First-principles data

Compound & Symmetry & Case & Method & Volume [Å³ per atom] & measured \\
\hline
matlockite-type lead fluoroiodide & - & - & HSE06+D3 & 25.3 & volume = 26.33 Å³/atom (293 K, diffraction) \\
trigonal HgPbBi & P3m1, trigonal & - & DFT-LDA & 27.1 & - \\
monoclinic KAlTiO$_{4}$ & Pc, monoclinic & spin polarisation off & r2SCAN meta-GGA & 17.4 & - \\
Sr2CuO3 & Immm & - & r2SCAN+rVV10 & 14.3 & volume = 14.54 Å³/atom (diffraction) \\
rhombohedral HfHF$_{3}$ & R$\bar{3}$m, rhombohedral & - & r2SCAN meta-GGA & 11.1 & - \\
monoclinic RuIrSb$_{2}$ & P2$_{1}$/m, monoclinic & - & r2SCAN+rVV10 & 18.5 & - \\
cubic Cs$_{3}$TaS$_{4}$ & I$\bar{4}$3m, cubic & - & r2SCAN+rVV10 & 36.2 & Cs3TaS4 (Pnma): volume = 35.46 Å³/atom (153 K, diffraction) \\
trigonal SrMn$_{2}$Sb$_{2}$ & P$\bar{3}$m1, trigonal & - & r2SCAN meta-GGA & 28.3 & - \\
PtS2Cl6 & P-1 & - & r2SCAN+D4 & 25.3 & - \\
rhombohedral NaLi$_{2}$FeF$_{6}$ & R3, rhombohedral & - & r2SCAN+U & 10.9 & - \\
trigonal Rb$_{2}$ThCl$_{6}$ & P$\bar{3}$m1, trigonal & - & r2SCAN+rVV10 & 30.7 & - \\
Na2Pd(CN)4 & I41/a & - & HSE06 hybrid DFT & 17.5 & - \\
L10 TiGa & - & - & r2SCAN meta-GGA & 15.4 & - \\
orthorhombic TmCd$_{3}$ & Cmcm, orthorhombic & - & r2SCAN meta-GGA & 22.6 & volume = 22.60 Å³/atom (diffraction) \\
rhombohedral Na$_{4}$CdP$_{2}$ & R$\bar{3}$m, rhombohedral & - & r2SCAN+rVV10 & 25.9 & - \\
monoclinic NbTeSe & C2/m, monoclinic & - & vdW-DF3-opt2 & 23.8 & - \\